DFT results

Q: What does r2SCAN give for 2H-ZnS?
A: The volume is 19.6 Å³ per atom.
Experimentally, it has a volume of 19.81 Å³/atom (diffraction).

Task: estimate the r2SCAN result for Sr3Sn2O7 (Cmcm).
Answer: formation energy -2.57 eV atom⁻¹

Q: What does HSE06 give for tetragonal ordered Ba<sub>0.5</sub>Ca<sub>0.5</sub>Cl<sub>2</sub> (#88)?
A: The calculated minimum direct energy gap is 6.86 eV.

Task: estimate the r2SCAN+rVV10 result for orthorhombic Hf<sub>3</sub>GaN (#63).
Answer: magnetization M 0.00 Bohr magnetons per atom